First-principles data

Within DFT-HSE06, Ra2CdO3 in Immm is found to have a calculated band gap of 1.58 eV.
Ti2PtBN in R-3m was studied in DFT-r2SCAN, where its calculated band gap equals 0.00 eV.
As measured, MoO3 (orthorhombic alpha-MoO3, Pnma) has a band gap of 3.2 eV. Within DFT-HSE06, molybdenum(VI) oxide in P6322 is found to have a calculated band gap of 2.47 eV.
Within DFT-HSE06, ordered Ba0.125Ca0.875NbF6 in P1 is found to have a calculated band gap of 2.29 eV.
MnGa3Nb11WO36 in P1 was studied in DFT-HSE06, where its calculated band gap equals 3.20 eV.
Sb2SiO5 in P21 was studied in HSEsol, where its calculated band gap equals 4.39 eV.
As measured, MgSe (zinc blende, F-43m) has a band gap of 4.05 eV (300 K). Within DFT-HSE06, rock-salt magnesium selenide is found to have a calculated band gap of 2.67 eV.
CuNbW2Se6 in P63/mcm was studied in DFT-HSE06, where its calculated band gap equals 1.12 eV.
lanthanum yttrium oxide in Ibca was studied in DFT-HSE06, where its calculated band gap equals 5.24 eV.
Within DFT-HSE06, cesium aluminum tungstate in P-3m1 is found to have a calculated band gap of 6.31 eV.
X1-holmium monosilicate was studied in DFT-HSE06 (remark: 4f levels left out), where its calculated band gap equals 6.51 eV.
Within DFT-HSE06, In6IrO12 in R-3 is found to have a calculated band gap of 1.88 eV.
In7AlAs8 in C2 was studied in DFT-HSE06, where its calculated band gap equals 0.72 eV.
Within DFT-HSE06, Hg2CdTeSeS in Cc is found to have a calculated band gap of 0.44 eV.
CsBeAl2SbTe3 in C2221 was studied in HSE06+D3, where its calculated band gap equals 1.91 eV.
RhTaO4 in I41md was studied in DFT-HSE06, where its calculated band gap equals 2.73 eV.
In experiments on GeO2 (rutile, P42/mnm), the band gap is 4.68 eV. Within DFT-HSE06, β-cristobalite-type GeO2 in I-42d is found to have a calculated band gap of 5.81 eV.
Within DFT-HSE06, La2ScGaO6 in P21/c is found to have a calculated band gap of 6.15 eV.
In the lab, Ga0.5In0.5As (alloy) shows a band gap of 0.8 eV (polycrystal, 100 K, direct, n = 5e16 to 2.5e18 cm-3, photoconductivity). InGaAs2 in P-42c was studied in DFT-r2SCAN, where its calculated band gap equals 0.34 eV.
Measurements on In0.5Ga0.5N (alloy, wurtzite, P63mc) find a band gap of 1.75 eV (film, 295 K, optical absorption). Within DFT-HSE06, ordered In0.5Ga0.5N in Pmc21 is found to have a calculated band gap of 1.59 eV.
ordered K0.5Na0.5LaVO4 in P21/m was studied in DFT-HSE06, where its calculated band gap equals 2.88 eV.
In experiments on CuGa5S8 (amorphous), the band gap is 2.0 eV (film, spray pyrolysis). CuGa5S8 in P-42m was studied in DFT-HSE06, where its calculated band gap equals 2.28 eV.
Within HSEsol, ordered Zn2Ge0.75Si0.25O4 in P-4m2 is found to have a calculated band gap of 3.78 eV.
Gd8MnTa7O32 in C2 was studied in DFT-HSE06, where its calculated band gap equals 2.17 eV.
Within DFT-PBEsol, Mo4AgB4Sb in I-42m is found to have a calculated band gap of 0.00 eV.
Within DFT-HSE06, Ca4TiSn3O12 in R3c is found to have a calculated band gap of 4.85 eV.
Within DFT-HSE06, K2MoO(O2)F4 in Cmc21 is found to have a calculated band gap of 4.30 eV.
As measured, SiC (R3m) has a band gap of 2.9 eV (15R, indirect). Within evGW0, 15R-silicon carbide is found to have a calculated band gap of 3.27 eV.
Within DFT-HSE06, SrCa2(OH)F5 in R-3m is found to have a calculated band gap of 6.50 eV.
Within DFT-HSE06, MnGaO3 in P21 is found to have a calculated band gap of 2.61 eV.
MnHfMoO7 in P-3 was studied in r2SCAN+U+rVV10, where its calculated band gap equals 2.53 eV.
AgAuInGaO4 in Pmma was studied in DFT-HSE06, where its calculated band gap equals 1.38 eV.